First-principles data

With optB88-vdW, we obtain for PtCu6 in R-3m a density of electronic states g(E) within roughly 0.2 eV on either side of the Fermi level of 0.317 states/eV per atom. With WC, we obtain for calcite-type GaBO<sub>3</sub> a volume of 8.7 Å³/atom. In the lab, it shows a volume of 8.53 Å³/atom (100 K, diffraction). With SCAN, we obtain for SrBaHf2O6 in P4/mmm (remark: doubtful: it includes the strain energy of another functional's geometry) an E<sub>f</sub> of -3.73 eV atom⁻¹. With GFN1-xTB (tight binding), we obtain for 2H-WSe<sub>2</sub> in #194 (biaxially strained by -1% in the (0001) plane) an effective mass of electrons of 0.51 m₀.